First-principles data

Crystal & Space group & Theory & Volume [Å³ per atom] & experimental value \\
\hline
platinum ditelluride (PtTe$_2$) & Pnma, orthorhombic & PET-OMAD-S (machine-learned potential) & 24.6 & PtTe2 (P-3m1): volume = 24.43 Å³/atom (diffraction) \\
YTaN$_2$O & Pmc2$_1$, orthorhombic & HSE06 & 13.0 & - \\
silicon (Si) & P2$_1$/m, monoclinic & r²SCAN+rVV10 & 20.6 & Si (Fd-3m): volume = 20.02 Å³/atom (298 K, diffraction) \\
Pb$_2$SnSTe$_2$ & I4/mmm, tetragonal & HSE06 & 31.5 & - \\
La-Ni-Zn compound LaNiZn & P-62m, hexagonal & PET-OMat-S (machine-learned potential) & 20.0 & - \\
hafnium titanium rhodium silicide (HfTi$_3$Rh$_4$Si$_4$) & Pm, monoclinic & PBEsol & 14.5 & - \\
gold tin arsenide (AuSnAs) & P3m1, trigonal & r2SCAN & 21.7 & - \\
Rb6Te5Se & P31m & vdW-DF2 & 49.4 & - \\
Cu$_2$ZnGa$_2$Se$_2$S$_3$ & Cm, monoclinic & r2SCAN & 20.0 & - \\
Sc$_5$GeSe$_5$ & C2/m, monoclinic & r2SCAN & 22.1 & - \\
RhAsTe & P2$_1$/c, monoclinic & r2SCAN & 20.6 & - \\
Ta5W4Ru & P4/mmm & PBEsol & 16.3 & - \\
SrTlO2Br & P21/m & PBEsol & 24.4 & - \\
MgSm2IrO6 & P21/c & PET-OMat-S (machine-learned potential) & 12.2 & - \\
Si$_3$Ge & Fmm2, orthorhombic & PBEsol & 22.0 & - \\
cobalt aluminum silicide (Co$_2$AlSi) & P4/mmm, tetragonal & PET-OMat-S (machine-learned potential) & 11.2 & - \\
HAlSeO5 & C2/c & r2SCAN & 10.5 & - \\
Ti$_8$C$_2$N$_3$ & C2/m, monoclinic & PET-OMAD-S (machine-learned potential) & 11.6 & - \\
Fr2AsOF5 & I4mm & PBEsol & 21.5 & - \\
ScIrCoIn & F-43m & r2SCAN & 15.7 & - \\
In$_3$Bi$_3$TeSe$_5$ & Cm, monoclinic & PBEsol & 29.1 & - \\
Ag$_4$Ge$_2$S$_4$TeSe & Cm, monoclinic & PET-OMat-S (machine-learned potential) & 25.0 & - \\
NiAl4 & I4/mmm & r2SCAN & 14.3 & - \\
lanthanum aluminum germanide (La$_3$Al$_2$Ge$_4$) & C2/m, monoclinic & PET-OMAD-S (machine-learned potential) & 22.5 & - \\